Calculated properties

Crystal, Space group, Case, Functional, Remark, Calculated smallest direct gap [eV], experiment
tetragonal Mg2SSe, P-4m2, (001)-plane biaxial strain: +2%, hybrid DFT (HSE06), -, 3.821, -
β-Si3N4, P63/m, starting from the P63/m structure, PBEsol+D3(BJ), -, 4.308, "Si3N4 (γ, spinel, Fd-3m): band gap = 5.05 eV"
orthorhombic PbTiO2S, Amm2, P = 12 GPa, optB86b-vdW, -, 0.627, -
monoclinic Sn2Si3O10, C2, -, HSE06@PBE, -, 5.098, -
Ga4Te2SeS, P3m1, +2.4% biaxial strain in the (0001) plane, PBEsol0, "doubtful: the step to a band edge, which was taken from another method's bands, may not hold here", 0.827, -
trigonal GaAlAs2, P3m1, constrained to the GaAlP2 lattice, r2SCAN+D3(BJ), -, 1.808, -
Sn3PbO4, -, "isolated sheet, uniaxial strain of -1.6% in the sheet plane, transverse to the shortest primitive vector", HSE06@PBE, -, 3.786, -
monoclinic CSi3O8, C2/m, -, HSE06@PBE, -, 5.145, -
trigonal Zn2NI, P3m1, -, hybrid DFT (HSE06), -, 1.258, -
rock-salt CsF, Fm-3m, "+3% biaxial strain in the (001) plane, other dimensions held", HSE06@PBE, -, 7.643, -
cubic ZrO2, -, -, PBE0, -, 6.135, "ZrO2 (monoclinic, P21/c): smallest direct gap = 5.3 eV (electron energy loss spectroscopy)"
2H-SiC, -, -, SCAN, -, 4.464, "SiC (cubic, F-43m): smallest direct gap = 6.0 eV (300 K)"
B1 CsI, -, -, GW (G0W0 from PBE), -, 5.990, CsI (Pm-3m): band gap = 6.2 eV
YInGa2O6, Cm, +2.4% uniaxial strain along [100], HSE06@PBE, -, 3.444, -
monoclinic In2Ga3Al3N8, Pm, "Pm-ordered, unlike-pair fraction 43%", HSE06@PBE, -, 2.156, -
Ga2SeS, -, isolated sheet, hybrid DFT (HSE06), -, 3.402, -